Computed values

Q: What does r2SCAN give for honeycomb lithium iridate?
A: The atomization energy per atom is 4.67 eV atom⁻¹.

Task: estimate the BLYP result for double perovskite strontium yttrium niobate.
Answer: ΔHf -3.26 eV atom⁻¹

Task: estimate the HSE06 result for AsS2Tl (space group P2_1/c).
Answer: theoretical band-gap energy 2.51 eV
Measurements on it find a band gap of 1.8 eV (lorandite).

Q: What does vdW-DF2 give for ZnSc2S4 (zinc scandium sulfide) (space group Fd-3m)?
A: The theoretical direct gap Eg^dir is 0.70 eV.
Experimentally, it has a band gap of 2.07 eV (powder, diffuse reflectance).